YTeBr (space group Pmmn)
functional: r2SCAN+D3(BJ)
volume per atom: 35 Å3/atom

K2NiF4-type Ca2SiO4 (space group I4/mmm)
functional: rigid-ion Morse (force field)
volume per atom: 11 Å3/atom
experiment: Ca2SiO4 (P21/c): volume = 14.02 Å³/atom (298 K, diffraction)

Ba₈Ca (space group I4/mmm)
functional: DFT-PBEsol
volume per atom: 56 Å3/atom

HfTaSi (space group Ima2)
functional: N12
volume per atom: 17 Å3/atom

CoMnS₃ (space group P2₁/m)
functional: PET-OMat-S (machine-learned potential)
volume per atom: 16 Å3/atom

LiCaBi (space group Pnma)
functional: DFT-r2SCAN
volume per atom: 26 Å3/atom

MgAgBi (space group F-43m)
functional: DFT-PBEsol
volume per atom: 24 Å3/atom

La₃O₈ (space group P3̄1m)
functional: SevenNet-l3i5 (machine-learned potential)
volume per atom: 19 Å3/atom